Calculated properties

PBE run on Cr12B3As2P4 in Pm finished: largest spin moment on one atom = 1.410 μB
PBE run on MgMn₄S₆ in R3̄, -3.6% biaxial strain in the (0001) plane, other dimensions held finished: magnetic moment = 0.01 μB per atom
PW91 run on rock-salt silver bromide, +1% biaxial strain in the (111) plane, other dimensions held (remark: without LO-TO splitting) finished: highest zone-center phonon = 64 cm⁻¹; vs experiment: unstrained AgBr (Fm-3m): highest zone-centre phonon = 79 cm⁻¹ (290 K, far-infrared reflection)
rVV10 run on InGaSSe in P6̄m2 (remark: doubtful: the gap is so narrow that the bands may be inverted) finished: electron effective mass = 0.07 electron masses
PBE run on tantala in Pmmn finished: calculated smallest direct gap = 2.881 eV; vs experiment: Ta2O5 (Amm2): band gap = 4.0 eV (powder, diffuse reflectance)
MACE-MPA-0 (machine-learned potential) run on Li₂HfN₂ in P3̄m1 finished: shear modulus (Hill average) = 127.0 GPa, Young's modulus (Hill average) = 297.3 GPa, elastic constant C11 = 364.6 GPa, elastic constant C12 = 60.34 GPa, elastic constant C13 = 65.54 GPa, elastic constant C33 = 257.1 GPa
PET-OMat-S (machine-learned potential) run on ZrPbSi₃Ge₅ in P1 finished: formation energy = 0.16 eV per atom
PBE+U run on KFeNiF5 in Imma finished: lattice constant a = 6.323 Å, lattice constant b = 7.358 Å, lattice constant c = 10.71 Å
GFN1-xTB (tight binding) run on NbPtS4 in P2/m, at 0.5 GPa finished: volume = 16.2 Å³ per atom
RPBE run on RbLiPb₂Cl₆ in P4/mmm finished: volume = 38.7 Å³ per atom
PBE run on PbCrSi in C2 finished: density of states within about 0.2 eV of the Fermi level = 0.681 states/eV per atom, spin polarisation near the Fermi level = 10.20 %, largest spin moment on one atom = 2.659 μB
PBE0@PBE run on MgZnHgTe3 in Imm2, -1% biaxial strain in the (001) plane finished: calculated smallest direct gap = 2.133 eV
PBEsol run on seifertite (silica) (remark: without LO-TO splitting) finished: highest zone-center phonon = 903 cm⁻¹; vs experiment: SiO2 (P42/mnm): highest zone-centre phonon = 966.2 cm⁻¹ (Raman)
MACE-MPA-0 (machine-learned potential) run on NbW₂Mo₃C₆ in P3m1, +3% uniaxial strain along [11-20] finished: energy relative to the unstrained cell = 13.01 meV/atom, uniaxial stress, positive in tension = 13.11 GPa
LDA+U run on Hg₄S₃Se in P3m1 finished: volume = 25.5 Å³ per atom
LDA run on In5P2Sb3 in Imm2, +2% uniaxial strain along [010], other dimensions held finished: calculated band gap = 0.00 eV
PET-OMat-S (machine-learned potential) run on Nb₄VN₅ in P6̄m2, -2% biaxial strain in the (0001) plane finished: volume = 10.3 Å³ per atom
PET-OMat-S (machine-learned potential) run on Cd5S2Se2Te in I-4m2, -4.5% uniaxial strain along [001] (remark: without LO-TO splitting) finished: highest zone-center phonon = 250 cm⁻¹
PBE run on In₂SeS, 2D form finished: calculated band gap = 1.82 eV
PBEsol run on copper chromium disulfide in R3̄m finished: magnetic moment = 0.00 μB per atom
PET-OMat-S (machine-learned potential) run on In3GaPSb2As in Pmm2 (remark: without LO-TO splitting) finished: highest zone-center phonon = 284 cm⁻¹
PBE run on KSbSe₂ in P2/c, +1.5% uniaxial strain along [001] finished: lattice constant a = 6.690 Å, lattice constant b = 6.620 Å, lattice constant c = 13.74 Å, density = 3.795 g/cm³, mean distance to the nearest neighbour = 2.775 Å, shortest distance from Sb to its first shell of neighbours = 2.606 Å
r2SCAN+D3(BJ) run on Hf₃SSe₅ in R3 (remark: doubtful) finished: hole mass (harmonic mean over directions) = 0.348 m_e
r²SCAN run on Zr₂TiGeO₈ in Cm, -2.4% biaxial strain in the (010) plane finished: volume = 12.7 Å³ per atom
PBE run on SnPt₂Se₆, 2D form finished: calculated smallest direct gap = 1.307 eV
WC run on VPtNi in Pmmm, +3% biaxial strain in the (001) plane finished: density of states within about 0.2 eV of the Fermi level = 0.895 states/eV per atom
LDA run on Ni₈As₆BiSb in Fmm2 finished: calculated band gap = 0.00 eV
PET-OMAD-S (machine-learned potential) run on Li₂BiNbO₆ in R3 finished: bulk modulus = 107 GPa
PBE run on RuCo₇ in Amm2, +2% uniaxial strain along [010] finished: longest distance from Ru to its first shell of neighbours = 2.571 Å, mean transverse strain = -0.415 %
PBE+D3(BJ) run on WMoS₄ in Pmma finished: hole mass (harmonic mean over directions) = 0.688 m_e
PBE run on wurtzite gallium arsenide in P6₃mc, +3.6% uniaxial strain along [11-20] finished: mean transverse strain = -0.748 %
r²SCAN run on rutile iron(II) fluoride finished: calculated band gap = 1.22 eV